DFT results

Calculations on HfS₆V₂ [P-31m] with HSE06+D3(BJ) yield a maximum site-projected spin moment of 1.045 Bohr magnetons.
With HSE06, we obtain for cuprous chromite [Cmcm] (+1.5% uniaxial strain along [100]) a maximum site-projected spin moment of 2.850 Bohr magnetons. As measured, unstrained CuCrO2 (R-3m) has an ordered moment of 2.8 μB (single crystal, for Cr, 5 K, neutron diffraction).
With r2SCAN, we obtain for Pr2Ti2O5S2 [I4/mmm] a maximum site-projected spin moment of 1.850 Bohr magnetons.
Calculations on AgCuF₈Sr₂ [Fmmm] with r2SCAN (remark: doubtful: two programs disagree under PBEsol) yield a maximum site-projected spin moment of 0.774 Bohr magnetons and an energy of mixing ΔE_mix (reference states: SrAgF₄ and SrCuF₄, both in space group I4/mcm) of -16.27 meV atom⁻¹.
With PBEsol+U, we obtain for SrCrF6 [P312] (on the lattice of SrMoF6) a maximum site-projected spin moment of 1.777 Bohr magnetons.
Calculations on Li2ReBr4Cl2 [P-1] with HSE06 (remark: not the ground state) yield a maximum site-projected spin moment of 2.159 Bohr magnetons.
Calculations on BeMnO₄Zn₂ [I-42m] (-2.4% uniaxial strain along [110]) with AM05 yield a maximum site-projected spin moment of 3.849 Bohr magnetons.
With r2SCAN, we obtain for MoO₆TiV₂ [R3] (remark: doubtful) a maximum site-projected spin moment of 1.724 Bohr magnetons.
With WC, we obtain for LiFeSn2O6 [R3] (remark: not the ground state) a maximum site-projected spin moment of 3.784 Bohr magnetons.
With HSE06, we obtain for hexagonal gadolinia a maximum site-projected spin moment of 6.921 Bohr magnetons.
With r2SCAN+D3(BJ), we obtain for CuSiO3 [Pmma] (-1% biaxial strain in the (001) plane) (remark: not the ground state) a maximum site-projected spin moment of 0.721 Bohr magnetons, an elastic strain energy of 1.337 meV atom⁻¹ and an average in-plane stress (tensile positive) of -1.916 GPa.
With HSE06, we obtain for AuCoNa₂O₄ [Pm] a maximum site-projected spin moment of 1.785 Bohr magnetons.
With r2SCAN, we obtain for gadolinium scandate [Pnma] (+3% uniaxial strain along [100], other dimensions held) a maximum site-projected spin moment of 6.922 Bohr magnetons, an elastic strain energy of 11.04 meV atom⁻¹ and a tension-positive uniaxial stress of 9.201 GPa.
With BLYP, we obtain for F₆MoSr [P312] (-0.8% biaxial strain in the (11-20) plane) a maximum site-projected spin moment of 1.063 Bohr magnetons.
With HISS, we obtain for S₄Se₂TiV₂ [P-3m1] (on the lattice of TiSn2S4Se2) a maximum site-projected spin moment of 1.883 Bohr magnetons.
With PBEsol, we obtain for Ba2MnTeO6 [Fm-3m] (+1.5% biaxial strain in the (001) plane) (remark: not the ground state) a maximum site-projected spin moment of 4.054 Bohr magnetons, an elastic strain energy of 3.071 meV atom⁻¹ and an average in-plane stress (tensile positive) of 2.528 GPa. In the lab, unstrained Ba2MnTeO6 (Fm-3m) shows an ordered moment of 4.34 μB (for Mn, 2.1 K, neutron powder diffraction).